## ordered In$_{0.5}$Ga$_{0.5}$S, 2D slab, two monolayers stacked with a 180° twist, sulfur above indium
PBE+rVV10L results
remark: doubtful
conduction band minimum below the vacuum level: 5.0 eV

## platinum ruthenium nickel germanide PtRuNi$_2$Ge$_4$ (space group Pm)
PBEsol results
remark: doubtful: it relaxed to a cell whose proportions differ from the given one's by over 8%
E$_f$: -0.3 eV/atom

## Cd$_2$Hg$_2$Zn$_2$Se$_3$S$_3$ (space group Pm), 1/1 SL
Stillinger-Weber (force field) results
shear modulus (VRH average): 30.02 GPa
isotropic Young's modulus in the Voigt–Reuss–Hill (VRH) scheme: 78.23 GPa

## WMoCo6 (space group P-6m2)
RPBE results
D(E) averaged from about 0.4 eV below to about 0.4 eV above E$_F$: 0.898 states/eV per atom
spin polarisation of the electronic states near the Fermi level: -3.16 %
maximum spin magnetic moment on a single atom: 0.361 μB

## niobium
PBEsol results
volume per atom: 17 Å³ per atom
experiment: volume = 18.56 Å³/atom (diffraction)

## Ti₂CoRuPt₂Cu₂ (space group Pmmm), superlattice with a 2 + 2 repeat
optB86b-vdW results
remark: doubtful: it includes the strain energy of another functional's geometry
E$_f$: -0.5 eV/atom

## ordered LaBr$_{1.5}$Cl$_{1.5}$ (space group P-6), 1/1 SL
MS2 results
calculated band-gap energy: 4.0 eV

## Ga$_4$P$_3$N (space group Amm2)
LDA results
E$_f$: -0.3 eV/atom

## zirconium tantalum titanium silicide Zr$_2$TaTiSi$_4$ (space group Pm), 2/2 SL
PBE results
D(E) averaged from about 0.4 eV below to about 0.4 eV above E$_F$: 0.415 states/eV per atom

## Zn$_3$Cd$_3$S$_2$Se$_2$Te$_2$ (space group Pm), 1/1 SL
HSE06 results
calculated band-gap energy: 1.4 eV

## Sb₂SSeTe, 2D sheet, two monolayers in the same orientation, tellurium above antimony
HSE03 results
remark: doubtful
VBM depth below vacuum: 6.0 eV

## FeBr2, sheet, two layers, parallel, Br over a deeper Br
PBEsol results
magnetic moment: 1.3 Bohr magnetons per atom

## ordered In$_{0.5}$Al$_{0.5}$N (space group P3m1)
vdW-DF-cx results
volume per atom: 13 Å³ per atom

## EuSrAg2As2 (space group P-3m1)
PBEsol results
E$_f$: -0.8 eV/atom

## ordered Sn$_{0.5}$Ge$_{0.5}$S$_{0.5}$Se$_{0.5}$ (space group Pm)
HSE06 results
calculated band-gap energy: 1.0 eV

## In$_3$NAs$_2$ (space group Imm2)
PBEsol results
length of lattice vector a: 4.025 Å
b: 12.23 Å
lattice parameter c: 5.656 Å
mass density: 6.063 g/cc
nearest-neighbor distance averaged over all atoms: 2.329 Å
mean N–neighbor distance (4 nearest neighbors): 2.223 Å